Compound	Symmetry	System	expt.	Functional	Remark	Result
trigonal Zr2GeO6	P-3m1, no. 164	-	-	rigid-ion Morse (force field)	-	Voigt–Reuss–Hill shear modulus 116.1 GPa; VRH Young's modulus 307.3 GPa; C11 416.1 GPa; C12 196.9 GPa; C13 239.3 GPa; C33 431.8 GPa
rhombohedral Cd2Zn3S3Te2	R3m, no. 160	-1% biaxial strain in the (11-20) plane	-	PBEsol	-	cell parameter along the c axis 50.58 Å; density ρ 5.229 g/cm^3; mean nearest-neighbour (NN) spacing 2.424 Å; shortest Cd–neighbor distance in the first coordination shell 2.483 Å; longest Cd–neighbour distance in the first coordination sphere 2.776 Å; strain perpendicular to the (11-20) plane 1.051 %
cubic ZrSn3C4	P-43m, no. 215	+1% uniaxial strain along [001]	-	PBEsol	-	density ρ 6.384 g/cm^3; mean nearest-neighbour (NN) spacing 2.184 Å; shortest C–neighbor distance in the first coordination shell 2.180 Å; longest C–neighbour distance in the first coordination sphere 2.191 Å; ⟨ε_⊥⟩ -0.357 %
triclinic Na2H4NiSe2O10	P-1, no. 2	-	-	mBJ	-	maximum site-projected spin moment 1.841 μB
trigonal ordered Ge0.25Si0.75	P3m1, no. 156	+2.4% biaxial strain in the (0001) plane	-	PBEsol	-	cell volume per atom 21.4 Å³ per atom
rhombohedral NaInO2	R-3m, no. 166	at 20 GPa	-	WC	-	cell volume per atom 10.8 Å³ per atom
monoclinic FeCoGeSi	P21, no. 4	+1.5% biaxial strain in the (001) plane	-	rSCAN	doubtful	electronic DOS in a window of about ±0.2 eV centered on the Fermi energy 0.304 states/eV per atom; spin polarization ratio near the Fermi energy -27.89 %
monoclinic Cu2Te	C2/c, no. 15	-	Cu2Te (phase not stated): formation enthalpy -10 kcal/mol (298 K)	r2SCAN	doubtful: it includes the strain energy of another functional's geometry	formation energy 0.11 eV per atom
W2Mo2STe7	Pm	+1% uniaxial strain along [100]	-	r2SCAN	-	calculated E_g (direct) 0.835 eV
trigonal Fe3Co4Ni2Si3	P-3m1, no. 164	-1% biaxial strain in the (0001) plane	-	PBE	-	cell parameter a 3.933 Å; cell parameter along the c axis 9.883 Å; density ρ 7.586 g/cm^3; mean nearest-neighbour (NN) spacing 2.397 Å; shortest Si–neighbor distance in the first coordination shell 2.384 Å; longest Si–neighbour distance in the first coordination sphere 2.827 Å
rhombohedral KYF4	R-3m, no. 166	-	-	PBE	-	CBM effective mass 0.56 m₀
cubic NbMg	Pm-3m, no. 221	-	-	PBEsol	doubtful: the cell is unstable against strain in DFT	C11 39.85 GPa; C12 132.6 GPa; C44 69.75 GPa
orthorhombic CsCdI2Br	Pmmm, no. 47	+1.2% uniaxial strain along [010]	-	PET-MAD-S 1.6 (machine-learned potential)	-	cell volume per atom 39.1 Å³ per atom
hexagonal WO3	P6/mmm, no. 191	-	WO3 (P21/c): bulk modulus 27 GPa	PBE	-	bulk modulus B 177 GPa
trigonal Ba2MgF6	P-3m1, no. 164	-	-	PBE	-	cell volume per atom 17.2 Å³ per atom
cubic SrH2	Fm-3m, no. 225	-	-	PBE	-	calculated E_g (direct) 2.917 eV
orthorhombic CaSmCo3As2	Pmma, no. 51	-	-	PBE	-	formation energy -0.53 eV per atom
Cu2CoSiS4	I-42m	+0.8% biaxial strain in the (001) plane	-	r2SCAN	-	strain perpendicular to the (001) plane -0.941 %
KIrIn	F-43m	-	-	SevenNet-0 (machine-learned potential)	-	cell volume per atom 26.5 Å³ per atom
triclinic Ga4PAsSb2	P1, no. 1	P1 order with 58% unlike pairs	-	SevenNet-l3i5 (machine-learned potential)	-	Voigt–Reuss–Hill shear modulus 26.32 GPa; VRH Young's modulus 67.62 GPa; highest Gamma-point phonon wavenumber of the calculated cell 315.7 cm⁻¹; E − E(Cm order, 46% unlike pairs) -7.567 meV per atom
SrSnO3	Pm-3m	at 20 GPa	SrSnO3 (Pnma) at ambient pressure: volume 13.13 Å³/atom (diffraction)	LDA	-	cell volume per atom 11.8 Å³ per atom
hexagonal IrCo	P63/mmc, no. 194	+3.6% biaxial strain in the (0001) plane	-	PBE	not the ground state	magnetic moment per atom 0.97 μB per atom
monoclinic GeSi2N4	Cc, no. 9	-3% biaxial strain in the (001) plane	-	PBE	doubtful	hole effective mass (harmonic mean over directions) 1.293 m₀
rhombohedral Zr2TaNb2N5	R3m, no. 160	-	-	PET-OMAD-S (machine-learned potential)	-	cell volume per atom 11.0 Å³ per atom
tetragonal Ba2ZrTiO6	P4/mmm, no. 123	-2.25% biaxial strain in the (001) plane, other dimensions held	unstrained Ba2ZrTiO6 (alloy, Pm-3m): band gap 3.3 eV (diffuse reflectance)	PBE	-	calculated band gap 2.32 eV
monoclinic ordered MoS0.5Se1.5	P2/m, no. 10	+3% shear strain between [010] and [001]	-	PBE+D3(BJ)	-	calculated band gap 0.67 eV
rhombohedral ScZnInO4	R3m, no. 160	+1.5% shear strain between [0001] and [11-20]	-	PBEsol	-	calculated E_g (direct) 1.852 eV
α-quartz GeO2	P3121, no. 152	-	-	GLLB-SC	-	CBM effective mass 0.47 m₀
In2Al2SbAs3	R3m	-	-	LDA	-	density ρ 4.966 g/cm^3; mean nearest-neighbour (NN) spacing 2.526 Å; cell parameter a 4.201 Å; cell parameter along the c axis 41.37 Å; average Sb-site bond length (4 nearest neighbors) 2.716 Å
LaYO3	P3m1	-3.6% biaxial strain in the (11-20) plane, other dimensions held	LaYO3 (Pnma): static permittivity 29 (film, La2O3 and Y2O3 combined 1:1)	PBE	-	static dielectric constant ε_0 18.8
orthorhombic In3P2As	Pmm2, no. 25	-	-	PBEsol+D3(BJ)	doubtful: it includes the strain energy of another functional's geometry	formation energy -0.14 eV per atom
trigonal VSnSe4	P3m1, no. 156	-3% biaxial strain in the (0001) plane, other dimensions held	-	PBE+D3(BJ)	-	electronic DOS in a window of about ±0.2 eV centered on the Fermi energy 0.362 states/eV per atom; spin polarization ratio near the Fermi energy 58.91 %; maximum site-projected spin moment 1.215 μB; E_strained − E_unstrained 18.77 meV per atom; mean biaxial stress (tension positive) -4.707 GPa